Calculated properties

According to DFT-r2SCAN, the cesium rhodium sulfide CsRhS2 [Immm] has a calculated density of 4.253 g/cm^3, an average nearest-neighbor distance of 2.571 Å, a unit-cell edge length a of 5.324 Å, a b-axis length of 7.138 Å, a cell parameter along the c axis of 12.32 Å and an average distance between Rh and its 4 nearest neighbours of 2.270 Å.
At the DFT-PBEsol level, AlInMgS3Se [P1] (remark: doubtful) shows a reciprocal of the direction-averaged inverse hole effective mass of 1.239 m0.
According to r2SCAN+D3(BJ), ordered Al2Se1.5S1.5 [Cm] has a nearest-neighbor distance averaged over Se atoms of 2.389 Å and a nearest-neighbor distance averaged over S atoms of 2.275 Å.
According to DD-r2SCANH, 33R-silicon carbide (+1% biaxial strain in the (11-20) plane) has a theoretical energy band gap of 3.05 eV. Experiment gives unstrained SiC (33R, R3m) a band gap of 3.0 eV (4.2 K).
According to DFT-r2SCAN, intermetallic WMoSn [I4/mmm] (at 3 GPa) has a unit-cell edge length a of 3.180 Å, a cell parameter along the c axis of 21.81 Å, a calculated density of 12.01 g/cm^3, an average nearest-neighbor distance of 2.718 Å, a shortest Sn–X distance (X in the first shell) of 2.819 Å and a longest Sn–X distance (X = first-shell neighbor) of 3.224 Å.
At the DFT-HSE06 level, Br5Ca4P [C2/m] shows a theoretical direct gap E_g,dir of 3.023 eV, a reciprocal of the direction-averaged inverse hole effective mass of 0.866 m0, a modulus of rigidity (Hill average) of 12.88 GPa, an isotropic Young's modulus in the Voigt–Reuss–Hill (VRH) scheme of 32.01 GPa, a Poisson's ratio (Voigt–Reuss–Hill average) of 0.243 and a polycrystalline longitudinal sound velocity of 3.475 km/s.
At the HSE06+BSE level, F6InKNaRb [F-43m] shows an E_B of the lowest-lying direct exciton of 2.159 eV, a photon energy of the first optically allowed exciton resonance of 5.974 eV and a refractive index n at 589 nm with electron-hole interaction of 1.501.
At the SevenNet-0 (machine-learned potential) level, the tantalum silicide TaSi [Pnma] (+1% uniaxial strain along [001]) shows a strain-induced change in total energy of 0.851 meV/atom and a σ (uniaxial, tension positive) of 1.783 GPa.
According to TASK, antiperovskite tetracobalt nitride (-3% biaxial strain in the (111) plane) has a density of states N(E) averaged over approximately E_F ± 0.2 eV of 0.828 states/eV per atom, a spin polarisation of the electronic states near the Fermi level of -85.39 % and a maximum site-projected spin moment of 2.049 Bohr magnetons. As measured, Co4N (Pm-3m) has an ordered moment of 1.48 μB (film, for Co, 300 K, XMCD).
According to PET-OMAD-S (machine-learned potential), Al5As2BiP2 [R3m] (-0.5% biaxial strain in the (0001) plane) (remark: without LO-TO splitting) has a highest Γ-point phonon frequency of 434 cm^-1.
According to DFT-PBEsol, GaAl2N3 [I4/mmm] (at 5 GPa) has a frequency of the lowest Γ-point optical mode (negative values denote imaginary frequencies) of 206.6 cm^-1, an orientation-averaged phonon thermal conductivity at 300 K of 32.36 W/(m·K), a phonon thermal conductivity perpendicular to the c-axis at 300 K of 36.38 W/(m·K) and a direction-averaged lattice contribution to the thermal conductivity at 300 K with every element isotopically pure of 32.61 W/(m·K).
At the r2SCAN+D3(BJ) level, SrClI [P4/nmm] shows an atomic volume of 31.3 Å³ per atom.